Simulation summary

B1 NaBr, +3% biaxial strain in the (001) plane by PET-OMat-S (machine-learned potential) → volume 29 Å³ per atom [expt.: unstrained NaBr (Fm-3m): volume = 26.64 Å³/atom (diffraction)]
W₄MnFeB₄ in P4/m by DFT-PBEsol → formation energy -0.4 eV per atom
HfO₂ in P4₂/nmc, -3.6% biaxial strain in the (001) plane by GW (G0W0 from LDA) → calculated band gap 6.4 eV [expt.: unstrained HfO2 (monoclinic, P21/c): band gap = 5.7 eV]
CaSrZr₂O₆ in Cmmm by rigid-ion Morse (force field) → volume 14 Å³ per atom
TiS2 in P-3m1 by PBE+D3(BJ) (remark: without LO-TO splitting) → highest zone-center phonon frequency 384 cm⁻¹
SbPbPO₆ in P312 by PBEsol0 → calculated band gap 4.5 eV
Ba₂TiSnO₆ in P4/mmm, +1% biaxial strain in the (001) plane by DFT (r2SCAN) → strain normal to the (001) plane -0.647 %
W₂MoSi₆ in Fmmm, -1.5% uniaxial strain along [001] by DFT-PBEsol → longest distance from Mo to its first shell of neighbours 2.624 Å, mean transverse strain 0.206 %